First-principles data

RhSbSe (space group P2$_1$3, cubic); G0W0 with spin-orbit coupling; calculated energy band gap 1.28 eV
CuPI$_5$ (space group P1, triclinic); r2SCAN+rVV10; calculated energy band gap 0.00 eV
ScAl35N36 (space group P3m1); hybrid DFT (HSE06); calculated energy band gap 5.55 eV
MgCaGe$_2$O$_6$ (space group C2/c, monoclinic); hybrid DFT (HSE06); calculated energy band gap 5.17 eV
TiCoYI$_7$ (space group P$\bar{1}$, triclinic); r2SCAN+U+rVV10; calculated energy band gap 0.98 eV
argentic fluoride (AgF$_2$) (space group I2$_1$2$_1$2$_1$, orthorhombic); hybrid DFT (HSE06); calculated energy band gap 2.56 eV [lab value: AgF2 (alpha-AgF2, Pbca): band gap = 2.2 eV (ceramic, spectroscopic ellipsometry)]
lanthanum(III) fluoride (LaF$_3$) (space group Pm$\bar{3}$n, cubic); DD-RSH-CAM with spin-orbit coupling; calculated energy band gap 10.40 eV [lab value: LaF3 (P-3c1): band gap = 11.2 eV (at an unstated temperature)]
NbInBiTe$_5$ (space group P2$_1$/m, monoclinic); r2SCAN+rVV10; calculated energy band gap 0.00 eV
WAg$_4$O$_5$ (space group I4, tetragonal); hybrid DFT (HSE06); calculated energy band gap 2.54 eV
Al2O3 (space group Cmc21); DD-r2SCANH; calculated energy band gap 8.62 eV [lab value: Al2O3 (α, R-3c): band gap = 8.7 eV (single crystal)]
AuTi$_2$Mg (space group I4/mmm, tetragonal); DFT (r2SCAN); calculated energy band gap 0.00 eV
RuV2O5 (space group P2/c); r2SCAN+U; calculated energy band gap 0.15 eV
barium dimolybdate (BaMo$_2$O$_7$) (space group Cc, monoclinic); DFT (r2SCAN); calculated energy band gap 2.96 eV
HgAgSiF$_7$ (space group I2$_1$2$_1$2$_1$, orthorhombic); hybrid DFT (HSE06); calculated energy band gap 3.31 eV
MgScNb2N5 (space group P2/m); DFT (r2SCAN); calculated energy band gap 1.54 eV
Mg$_3$Te$_2$Se (space group Cc, monoclinic); hybrid DFT (HSE06); calculated energy band gap 3.20 eV
CoLaSi$_2$ (space group R$\bar{3}$m, rhombohedral); DFT (r2SCAN); calculated energy band gap 0.00 eV
RuFe$_{15}$Nb$_8$ (space group R$\bar{3}$m, rhombohedral); DFT (r2SCAN); calculated energy band gap 0.00 eV
VNa$_7$O$_6$ (space group P2$_1$3, cubic); r2SCANh; calculated energy band gap 3.31 eV
InRuO3 (space group P31c); DFT (r2SCAN); calculated energy band gap 0.00 eV
Li8TeCl6 (space group Fm-3m); r2SCAN+rVV10; calculated energy band gap 1.34 eV
Th3OsH4O4 (space group P4/mmm); hybrid DFT (HSE06); calculated energy band gap 0.00 eV
Ge$_3$MoO$_6$ (space group P$\bar{1}$, triclinic); r2SCAN+U+rVV10; calculated energy band gap 1.51 eV
LiZn2ScS4 (space group P3m1); hybrid DFT (HSE06); calculated energy band gap 2.51 eV